{"compound": "ordered Sr2Al2.5Ga0.5", "space_group": "#38", "method": "SG4", "remark": "doubtful: the cell and its end members may not have kept one structure", "E_mix (ref. Sr2Ga3 and Sr2Al3, both Cmcm) [meV atom⁻¹]": 7.160}
{"compound": "La3Sb2S", "space_group": "#164", "system": "neutral point defect Sb_{i}, 24-atom cell, chemical potentials of the pure elements", "method": "SCAN", "remark": "doubtful: it includes the strain energy of another functional's geometry", "defect formation enthalpy ΔH_f [eV]": 1.9}
{"compound": "Cs2TlMnCl6", "space_group": "Fm-3m", "method": "r2SCAN-L", "electronic density of states near the Fermi level (within about 0.4 eV) [states/eV per atom]": 0.178, "spin polarization near E_F [%]": 99.28, "largest on-site spin moment [μ_B]": 3.947}
{"compound": "dithallium tritelluride (Tl2Te3)", "space_group": "#12", "system": "point defect Sb_{Te} (4-fold site), 1-in-18 replacement", "method": "optB88-vdW", "remark": "doubtful: it includes the strain energy of another functional's geometry", "substitutional energy [eV]": 0.0}
{"compound": "VNi", "space_group": "#123", "system": "(110) face, slab thickness = 10.6 Å", "method": "r2SCAN", "surface formation energy [J/m²]": 2.9}
{"compound": "Ba2Cu4Zn5", "space_group": "#12", "system": "(100) face, slab thickness = 10.2 Å", "method": "r2SCAN", "average nearest-neighbor distance ⟨d_NN⟩ [Å]": 2.544, "film thickness (nucleus to nucleus) [Å]": 9.764, "shortest interatomic distance d_min [Å]": 2.343}
{"compound": "BaIrSbO6", "space_group": "#149", "system": "(11-20) face, slab thickness = 10.6 Å", "method": "HISS", "surface formation energy [J/m²]": 1.0}
{"compound": "CaZn2P2", "space_group": "#164", "system": "(10-11) face, slab thickness = 12.3 Å", "method": "r2SCAN", "ionization potential (IP) [eV]": 5.0, "experimental value": "CaZn2P2 (P-3m1): ionisation energy 5 eV (powder, photoelectron yield spectroscopy)"}